Simulation summary

formula & space group & system & lab value & functional & remark & result \\
\hline
ErZrCo₂ & Fm3̄m & - & - & PBEsol+SOC & - & average DOS within approximately ±0.2 eV of the Fermi level 1.865 states/eV per atom; largest atomic spin magnetic moment 2.427 Bohr magnetons; maximum absolute m_orb over all atomic sites 3.047 Bohr magnetons \\
MgHgSeTe & Pmm2 & - & - & PET-OMat-S (machine-learned potential) & - & lowest zone-center optical phonon frequency (negative if imaginary) 28.64 cm^-1 \\
AgCu3Zn4 & P4/mmm & +1.5% uniaxial strain along [001] & - & HSE06 & - & average DOS within approximately ±0.2 eV of the Fermi level 0.202 states/eV per atom \\
RuGaH₆ & R3̄ & - & - & PBEsol+DMFT & - & calculated bandgap energy 0.0 eV \\
Sc3Ga2Al2N7 & R3m & +2.4% uniaxial strain along [11-20] & - & r2SCAN & - & hole effective mass (harmonic mean over directions) 0.556 mₑ; strain energy 6.471 meV/atom; tension-positive uniaxial stress 8.506 GPa \\
C₂H₅F₆N₂Sb & P2₁/c & - & - & rVV10 & - & enthalpy of formation -1.2 eV/atom \\
MnAl & Pm3̄m & +2.4% biaxial strain in the (001) plane & - & PBEsol+DMFT & - & calculated bandgap energy 0.0 eV \\
AlAgF₆ & R3̄ & -1% uniaxial strain along [0001] & - & PBEsol & - & atomic volume 12 A^3/atom \\
MnPt4CoNi3 & Imm2 & +1% biaxial strain in the (001) plane & - & HSE06 & - & net magnetic moment μ 1.1 μB per atom \\
Pb3CdSSe3 & Imm2 & +2% uniaxial strain along [100], other dimensions held & - & rVV10 & doubtful & hole effective mass (harmonic mean over directions) 0.257 mₑ \\
In₂Al₃P₄Sb & Imm2 & on the lattice of In2Al3As4Sb & - & r2SCAN & - & bulk modulus 49 GPa \\
RbTlF₂ & Amm2 & - & - & HSE06 & - & enthalpy of formation -2.2 eV/atom \\
phi-AgIn2 & I4/mcm & +1.5% uniaxial strain along [001], other dimensions held & - & SCAN+rVV10 & - & average DOS within approximately ±0.2 eV of the Fermi level 0.380 states/eV per atom \\
C₁₄H₂₄Si₂ & C2/m & at 0.5 GPa & - & HSE06+D3 & - & distance from C to its farthest first-shell neighbor 1.218 Å; volume change -4.395 % \\
C₃Br₃N₃ & C2/c & on the lattice of C3Cl3N3 & - & r2SCAN+D3(BJ) & - & calculated bandgap energy 3.4 eV \\
CoGa₃ & P4₂/mnm & - & formation enthalpy = -117.6 kJ/mol (powder, 298 K, direct synthesis calorimetry) & r2SCAN & - & enthalpy of formation -0.2 eV/atom \\
Mo₂VSnSe₈ & P3m1 & - & - & rev-vdW-DF2 & - & net magnetic moment μ 0.1 μB per atom \\
NiPt₂ & Cmmm & - & - & SCAN+rVV10 & - & average DOS within approximately ±0.2 eV of the Fermi level 1.082 states/eV per atom; spin polarization near the Fermi level -45.33 %; largest atomic spin magnetic moment 1.042 Bohr magnetons \\
Zr2Co3NiSi4 & P-4m2 & - & - & PET-OMat-S (machine-learned potential) & - & lowest zone-center optical phonon frequency (negative if imaginary) 109.0 cm^-1 \\
RbSrSb & P6₃/mmc & - & - & r2SCAN & - & lowest zone-center optical phonon frequency (negative if imaginary) 64.59 cm^-1 \\
beta-tridymite SiO2 & P63/mmc & +0.75% shear strain between [11-20] and [0001] & unstrained SiO2 (P42/mnm): optical gap = 8.75 eV (single crystal, 290 K, optical absorption threshold) & mTASK & - & calculated lowest direct band-gap energy E_dir 9.088 eV \\
HgCoC₄N₄Se₄ & I4̄ & +1.6% biaxial strain in the (001) plane, other dimensions held & - & HSE06 & - & net magnetic moment μ 0.2 μB per atom \\
Zr₃N & P6₃22 & - & - & HSE06 & - & calculated bandgap energy 0.0 eV \\
C₁₂H₁₂Cl₄CuN₂ & P1̄ & - & - & r2SCAN & - & largest atomic spin magnetic moment 0.553 Bohr magnetons \\